DFT results

As measured, Sn (Fd-3m) has a volume of 34.19 Å³/atom (diffraction). PET-OMAD-S (machine-learned potential) gives α-elemental tin (#227) a mean atomic volume of 34.8 Å³ per atom.
Experiment gives unstrained NbB2 (P6/mmm) a = 3.112, c = 3.255 Å (polycrystal, X-ray diffraction). Experiment gives unstrained NbB2 (hexagonal, P6/mmm) a density of 6.97 g/cm³. PBEsol predicts that AlB2-type niobium diboride (#191) (+0.5% [0001] uniaxial strain) has a unit-cell edge length a of 3.091 Å, a c-axis lattice parameter of 3.308 Å, a mass density of 6.950 g/cm^3, a nearest-neighbor distance averaged over all atoms of 2.001 Å, a min. Nb–1NN distance of 2.433 Å and a maximum first-shell bond length around niobium of 2.433 Å.
When MgO (Fm-3m) is measured, the highest zone-centre phonon is 396.5 cm⁻¹ (rocksalt, single crystal, 295 K, infrared reflectance). PET-OMAD-S (machine-learned potential) gives rock salt magnesium monoxide (remark: without LO-TO splitting) a highest phonon wavenumber at q = 0 (without LO–TO splitting) of 399 cm-1.
r2SCAN predicts that TiMoVC2 (#160) has an E_f of -0.60 eV/atom.
MACE-MPA-0 (machine-learned potential) gives TiNb2Ru3 (#123) a lowest zone-centre optic mode frequency (negative when imaginary) of 58.08 cm-1.
In experiments on unstrained InP (F-43m), the volume is 25.41 Å³/atom (diffraction). PET-OMat-S+D3(BJ) (machine-learned potential) gives zinc blende indium monophosphide (-2% [111] uniaxial strain) a mean atomic volume of 25.3 Å³ per atom.
PBEsol predicts that Sc2InN3 (#139) (+1.2% [001] uniaxial strain) has a ⟨ε⊥⟩ of -0.285 %.
PET-OMAD-S (machine-learned potential) gives CoCuAl2 (#225) a shear modulus (VRH average) of 57.15 GPa, a Hill Young's modulus EH of 152.5 GPa, a C11 of 179.1 GPa, a C12 of 140.7 GPa, a C44 of 113.8 GPa and a ν_VRH of 0.334.